| crystal | space group | system | method | remark | result | experiment |
|---|---|---|---|---|---|---|
| Ag1 Au6 Ti1 | C2/m, monoclinic | - | SevenNet-l3i5 (machine-learned potential) | - | incompressibility 132 GPa | - |
| In1 S3 Sb1 | P3m1, trigonal | - | rVV10 | - | incompressibility 40 GPa | - |
| Ir1 Pu2 | P-62m, hexagonal | - | PET-OMat-S (machine-learned potential) | - | volume 23.3 Å3/atom | - |
| Cl2 O1 Zn2 | Fddd, orthorhombic | +0.5% uniaxial strain along [001] | HSE06 | - | largest Cl–ligand distance in the first coordination shell 2.441 Å; average transverse strain -0.301 % | - |
| Al3 Ce1 Pt2 | P6/mmm, hexagonal | - | HSE06 | - | D(E) averaged from about 0.2 eV below to about 0.2 eV above E<sub>F</sub> 0.510 states/eV per atom | - |
| MoCo3Si4 | R3 | - | HSE06 | - | volume 11.7 Å3/atom | - |
| Lu2 S2 Te1 | P-3m1, trigonal | - | PET-OMat-S (machine-learned potential) | - | volume 25.3 Å3/atom | - |
| Ni2 S1 Se3 | C2/m, monoclinic | - | r²SCAN+D3(BJ) | - | a 11.50 Å; unit-cell edge length b 3.495 Å; length of lattice vector c 11.43 Å; ρ<sub>calc</sub> 6.230 g/cm3; average distance from each atom to its closest neighbor 2.330 Å; conventional unit-cell parameter β 116.3 degrees | - |
| Po1 Zr1 | P6<sub>3</sub>/mmc, hexagonal | - | LDA | without LO-TO splitting | highest phonon wavenumber at q = 0 (without LO–TO splitting) 175 cm⁻¹ | - |
| As2 Ga1 In1 O1 Rb2 | Cm, monoclinic | - | r²SCAN | doubtful | average electron effective mass 0.17 m_0 | - |
| Cl1 Cu1 La1 O7 V2 | P4/mmm, tetragonal | on the lattice of LaCuTa2O7Cl | HSE06 | - | total magnetic moment per atom 0.08 μ_B/atom | - |
| Cl3 Na1 | R-3m, rhombohedral | +0.5% uniaxial strain along [1-100] | PET-OMat-S (machine-learned potential) | - | volume 30.7 Å3/atom | - |
| Al6 Fe1 Ga2 | P-62m, hexagonal | - | PET-OMat-S (machine-learned potential) | - | wavenumber of the lowest-lying optical phonon at the Brillouin zone centre (negative if imaginary) 78.34 cm⁻¹ | - |
| Co4 Mo1 Pt1 | F-43m, cubic | - | MACE-MPA-0 (machine-learned potential) | without LO-TO splitting | highest phonon wavenumber at q = 0 (without LO–TO splitting) 252 cm⁻¹ | - |
| Al1 As1 Ga3 Sb3 | P3m1, trigonal | - | PET-OMat-S (machine-learned potential) | without LO-TO splitting | highest phonon wavenumber at q = 0 (without LO–TO splitting) 315 cm⁻¹ | - |
| Br2 Cl4 K1 Mg1 Sb1 | C2, monoclinic | - | r²SCAN | doubtful | average electron effective mass 1.31 m_0 | - |
| Te2 Zr1 | P6<sub>3</sub>mc, hexagonal | +3.6% uniaxial strain along [11-20], other dimensions held | r²SCAN+D3(BJ) | - | average distance from each atom to its closest neighbor 2.904 Å | - |
| N2 O1 Ta1 Y1 | P4mm, tetragonal | at 5 GPa | HSE06 | - | average electron effective mass 0.24 m_0 | - |
| Ge1 Si1 Ti2 | C2/m, monoclinic | -0.5% biaxial strain in the (100) plane | PET-OMat-S (machine-learned potential) | - | elastic strain energy 0.284 meV/atom; average in-plane stress (tensile positive) -0.633 GPa | - |
| Zr5IrGa2 | I4/mmm | - | r²SCAN | - | C<sub>33</sub> 147.4 GPa; C<sub>44</sub> 60.05 GPa; VRH Poisson's ratio 0.335; isotropic aggregate V<sub>P</sub> 4.679 km s⁻¹; v<sub>t</sub> (polycrystal) 2.333 km s⁻¹; elastic Debye temperature θ<sub>D</sub> 291.1 K | - |
| SnC2N2O2 | P-1 | - | HLE16 | - | average electron effective mass 4.46 m_0 | - |
| ilmenite NiTiO<sub>3</sub> | R-3, rhombohedral | at 12 GPa | WC | - | total magnetic moment per atom 0.40 μ_B/atom | NiTiO3 (R-3) at ambient pressure: saturation moment per atom = 0.446 μB (in a saturating field, 1.5 K, pulsed-field magnetisation) |
| Cr1 Cu1 Pt6 | Fm-3m, cubic | - | LDA | - | total magnetic moment per atom 0.25 μ_B/atom | - |
| C<sub>4</sub>H<sub>4</sub>O<sub>2</sub> | P2<sub>1</sub>, monoclinic | +2% biaxial strain in the (001) plane | rVV10 | - | volume 10.1 Å3/atom | unstrained C4H4O2 (P21): volume = 10.67 Å³/atom (226 K, diffraction) |